DFT results

We ran DFT-r2SCAN on neutral V_Au in Heusler ZrAu2In (32-atom cell) and found that its mean outward shift of the defect site's first shell of neighbours is -0.034 Å and its largest shift of a host atom is 0.118 Å. We ran PET-OMAD-S (machine-learned potential) on Si_C (site 4 of 7) in monoclinic Hf4Zr3C7 in #8 (1 in 21) and found that its substitution energy is 2.4 eV. We ran EV93 on Ga_Ni in orthorhombic Na2NiO2 in #36 (1 in 6) and found that its net spin moment of the cell is 1.006 μB and its largest spin moment on one atom is 0.407 μB. We ran SevenNet-l3i5 (machine-learned potential) on monoclinic Pd4Au3In2 in #12 and found that its lowest optical phonon at the zone centre (negative if imaginary) is 43.02 cm⁻¹. When a film, in (110) orientation, of Ru2Co2NiSi10 (about 9 Å thick (on the ordered crystal's own axes), with V for the outermost Co) is calculated with HSE12, the largest spin moment on one atom is 2.236 μB. When monoclinic PdAg2F5 in #15 is calculated with SevenNet-l3i5+D3(BJ) (machine-learned potential), the lowest optical phonon at the zone centre (negative if imaginary) is 43.93 cm⁻¹. When CaGa2Sn in P4/mmm is calculated with OFR2, the density of states within about 0.4 eV of the Fermi level is 0.470 states/eV per atom. When triclinic Fe3AlInSi3 in #2 is calculated with DFT-PBEsol, the formation energy is -0.4 eV per atom. When orthorhombic Ir3RhSn2 in #31 is calculated with HSEsol+SOC, the calculated band gap is 0.0 eV. When Ge substituting for Si in BaAg2SiSTe3 in Cm (1 in 4) is calculated with mBEEF (remark: doubtful: it includes the strain energy of another functional's geometry), the substitution energy is 0.4 eV. When a (11-20)-oriented rhombohedral ZnSe surface in #160 (4.0 Å film) is calculated with DFT-r2SCAN, the ionization potential is 6.2 eV. In the lab, ZnSe (F-43m) shows an ionisation energy of 6.7 eV (approximate value). When Ta_Ti in tetragonal ScTiNi4Al2 in #123 (1 in 4) is calculated with PET-OMat-S (machine-learned potential), the substitution energy is 0.5 eV. When a (101)-oriented tetragonal MgZrAg surface in #129 (12.6 Å film) is calculated with DFT (LDA), the density of states within about 0.2 eV of the Fermi level is 0.635 states/eV per atom. When neutral V_Au (site 4 of 6) in monoclinic BaAu12 in #12 (26-atom cell, Au-rich) is calculated with DFT-r2SCAN (remark: doubtful: it includes the strain energy of another functional's geometry), the formation energy is 0.0 eV. When Mo_Ti in monoclinic TiTa5 in #11 (1 in 4) is calculated with DFT-r2SCAN, the substitution energy is -0.6 eV. When a neutral C interstitial in YNi4Zn8 in C2/m (26-atom cell, from the pure elements) is calculated with MACE-MPA-0 (machine-learned potential), the formation energy is 2.1 eV. When the (11-20) surface of Hf2GaC in P63/mmc (8.1 Å film) is calculated with BEEF-vdW (remark: doubtful: it includes the strain energy of another functional's geometry), the surface energy is 2.4 J/m². When cubic TiMn3Co4 in #229 is calculated with DFT-r2SCAN (remark: doubtful), the calculated band gap is 0.0 eV. When La4PdPSeS in P2/m is calculated with DFT-r2SCAN, the volume is 28 Å³ per atom. When Ni_As in orthorhombic Sc4AsTe3 in #65 (1 in 4) is calculated with DFT-r2SCAN, the substitution energy is 2.4 eV. When neutral V_S in monoclinic Cd3ZnSSe3 in #6 (32-atom cell, from the pure elements) is calculated with DFT-PBEsol, the formation energy is 2.8 eV. When La3SbO3 in C2/m is calculated with DFT-r2SCAN, the lattice constant a is 13.89 Å, the lattice constant b is 4.126 Å, the lattice constant c is 12.37 Å and the β of the conventional cell is 118.7 °. When La3SbO3 (C2/m) is measured, a = 13.856, b = 4.105, c = 12.343 Å (293 K, X-ray diffraction, on the paper's own axes). We ran DFT-r2SCAN on Sn3Ge4C in P3m1 and found that its density of states within about 0.2 eV of the Fermi level is 0.116 states/eV per atom. When a (110) film of LaCu2SnSb (about 9 Å thick ({100} on the underlying tetragonal axes), with Ag for the outermost Cu) is calculated with BLYP, the work function is 3.4 eV. We ran DFT-r2SCAN on Sn_Bi in wurtzite InBi (1 in 18) and found that its lattice constant a is 4.747 Å, its lattice constant c is 7.860 Å, its mean distance from the doped site to its 4 nearest neighbours is 2.810 Å and its change in volume per atom is -0.614 %. We ran DFT-PBEsol on a 2D form of rhombohedral Zr3VS8 in #166 (1 layer) and found that its calculated band gap is 0.0 eV. When the (110) surface of MoFe2Al in Fm-3m (10.2 Å film) is calculated with EAM (force field) (remark: not the ground state), the surface energy is 1.6 J/m². When vanadium incorporated on the Hf sublattice (site 2 of 2) in orthorhombic Hf3Pd4Bi2Sb2 in #42 (1 in 9) is calculated with DFT-r2SCAN, the lattice constant a is 8.965 Å, the lattice constant b is 8.970 Å, the lattice constant c is 12.70 Å, the mean distance from the doped site to its 4 nearest neighbours is 2.650 Å and the change in volume per atom is -0.610 %. We ran DFT-PBEsol on monoclinic LaMn4Al8 in #12 (remark: not the ground state) and found that its density of states within about 0.4 eV of the Fermi level is 0.743 states/eV per atom, its spin polarisation near the Fermi level is -10.61 % and its largest spin moment on one atom is 2.169 μB. When D03 Fe3Si is calculated with AM05, the density of states within about 0.4 eV of the Fermi level is 0.884 states/eV per atom, the spin polarisation near the Fermi level is -0.45 % and the largest spin moment on one atom is 2.536 μB. Experiment gives Fe3Si (Fm-3m) an ordered moment of 2.15 μB (Cu2MnAl type, for Fe, Fe II site). When the (100) surface of Hf2Au2In in P42/mnm (11.2 Å film) is calculated with DFT-PBEsol, the work function is 4.2 eV. When neutral V_Fe in orthorhombic RuFeIr4 in #47 (36-atom cell, from the pure elements) is calculated with DFT-PBEsol, the formation energy is 2.3 eV.